DFT results

Task: estimate the GFN1-xTB (tight binding) result for hexagonal ordered Sn0.5Ge0.5 (space group P6_3mc) (+1.6% uniaxial strain along [11-20], other dimensions held).
Answer: lowest zone-centre optic mode frequency (negative when imaginary) 29.96 cm^-1

Task: estimate the GW (G0W0 from PBE) result for B20 RuGe (remark: doubtful: the step to a band edge, which was taken from another method's bands, may not hold here).
Answer: calculated VBM–CBM gap 0.3 eV
In experiments on it, the band gap is 0.15 eV (B20 cubic, ceramic, electrical resistivity).

Task: estimate the MACE-MPA-0 (machine-learned potential) result for hexagonal Y2MnCrO6 (space group P-6m2) (remark: without LO-TO splitting).
Answer: ω_max(Γ) 704 cm^-1

Task: estimate the LDA result for ZrSiC2 (space group R3m) (remark: doubtful).
Answer: average ε∞ 14.84 and directionally averaged long-wavelength refractive index 3.853

Q: What does PBEsol give for GaBi (space group R-3m) (remark: doubtful)?
A: The E − E(CsCl-type) is 46.44 meV atom⁻¹.

Q: What does LDA give for Sc5In2N7 (space group I4/mmm) (remark: doubtful: the gap is so narrow that the bands may be crossed or inverted)?
A: The calculated VBM–CBM gap is 0.1 eV.

Q: What does GLLB-SC give for a two-dimensional crystal of ZrMo2O8 (zirconium molybdate) (remark: doubtful)?
A: The hole conductivity effective mass (directional harmonic mean) is 7.978 m_0.

Task: estimate the PBEsol result for rhombohedral ordered ScGa0.5Al0.5O3 (space group R3) (at 2.5 GPa) (remark: doubtful).
Answer: hole conductivity effective mass (directional harmonic mean) 1.078 m_0